PET-OMat-S (machine-learned potential) gives ordered Hf0.25Zr0.75Mn2 (space group P3m1) a formation energy per atom of -0.26 eV atom⁻¹.
PBEsol gives the (110) face of TeSe (space group P4/mmm) (11.6 Å thin film) a surface energy γ of 0.20 J/m².
PBE gives the (110) face of ordered Hf0.5Ti0.5N (space group P4/mmm) (6.6 Å thin film) a work function of 2.49 eV.
PBE gives the (010) face of ReCoP (space group Pnma) (3.8 Å thin film) an average nearest-neighbor distance of 2.290 Å, an extent of the slab's atomic coordinates along the surface normal of 2.224 Å and a minimum atomic pair distance r_min of 2.229 Å.
PET-OMAD-S (machine-learned potential) predicts that MgZn3Ge4Te12 (space group Pm) has an ω_max(Γ) of the simulation cell of 257.5 cm^-1.
PET-OMat-S (machine-learned potential) gives Ni2GeSi (space group P21) (remark: without LO-TO splitting) a highest optical phonon frequency at Γ of 356 cm^-1.
PBEsol predicts that ordered Si0.5Ge0.5 (space group P3m1) has an a of 3.920 Å and a length of lattice vector c of 25.74 Å.
PBEsol0 gives InScAl2O6 (space group P21/c) a calculated lowest direct band-gap energy E_dir of 4.121 eV.
In experiments on Sb2Se3 (orthorhombic, Pbnm setting, Pnma), the ionisation energy is 5.13 eV ((100) face, XPS valence band edge and secondary electron cut-off). rev-vdW-DF2 gives a sheet of rhombohedral antimony selenide (number of layers: 2) an E_vac − E_VBM of 5.38 eV.
PBEsol predicts that a neutral As-on-Al antisite (As_Al) (next to 3 As and 1 P) in InAl2P2As (space group P3m1) (54-atom simulation cell) has a calculated largest gap near EF of 0.255 eV and a calculated gap between the highest occupied and lowest unoccupied levels of 0.255 eV.
When Cs2NaInCl6 (Fm-3m) is measured, the optical gap is 4.9 eV (powder, UV-vis absorption). PBEsol+D3 predicts that Cs2NaInCl6 (space group Fm-3m) has a calculated band gap of 2.91 eV.
In experiments on ZnS (phase not stated), the ionisation energy is 7.5 eV. r2SCAN predicts that the (10-10) face of 4H-zinc sulfide (13.3 Å thin film) has an E_vac − E_VBM of 6.07 eV.
PBE+D3(BJ) predicts that In9Al2GaAs12 (space group Cm) (remark: doubtful: the cell isn't fully relaxed) has a calculated band gap of 0.00 eV.
r2SCAN predicts that a (001) film of gold (Au) (thickness ~12 Å, In replacing the outermost Au atoms) has a work function of 4.45 eV.
MACE-MPA-0 (machine-learned potential) predicts that a neutral Al vacancy in NbRu2Al (space group P4/mmm) (32-atom cell, from the pure elements) has an E_form of 3.39 eV.
SevenNet-l3i5 (machine-learned potential) gives a neutral Ga-on-As antisite (Ga_As) in InGa5P5As (space group P3m1) (48-atom cell, μi = μi(pure element)) an E_form of 1.38 eV.
revPBE predicts that the (110) face of PtInGa (space group F-43m) (8.7 Å thin film) has a density of electronic states g(E) within roughly 0.2 eV on either side of the Fermi level of 0.387 states/eV per atom.
r2SCAN gives a neutral Se monovacancy (V_Se) in ullmannite-type PdSbSe (24-atom cell, μi = μi(pure element)) (remark: doubtful: it includes the strain energy of another functional's geometry) an E_form of 1.64 eV.
PET-MAD-S 1.6+D3(BJ) (machine-learned potential) predicts that In6AlGaP2Sb6 (space group Imm2) has a longitudinal acoustic velocity (polycrystalline average) of 3.885 km/s, a polycrystalline transverse sound velocity of 2.069 km/s and a θD from the mean sound velocity of 220.2 K.
HSE06@PBE gives Au substituting for Zn in ZnN2O6 (space group Pa-3) (1 in 4) (remark: doubtful) a calculated largest gap near EF of 2.274 eV.
RPBE gives the (001) face of zirconium disilicide (ZrSi2) (space group Fddd) (8.9 Å thin film) (remark: doubtful: it includes the strain energy of another functional's geometry) a surface energy γ of 1.50 J/m².
PBEsol gives the (110) face of Ti2AgZn (space group P4/mmm) (4.0 Å thin film) a work function of 4.03 eV.
PBE predicts that a Sb substitutional on W (Sb_W) (site 2 of 2) in ordered W0.5Mo0.5N (space group P3m1) (1 of 8 replaced) (remark: doubtful) has a substitutional energy of 4.59 eV.
LDA predicts that a W substitutional on Ir (W_Ir) in iridium oxide (IrO2) (space group P42/mnm) (1 of 8 replaced) (remark: doubtful: it includes the strain energy of another functional's geometry) has a substitutional energy of -3.27 eV.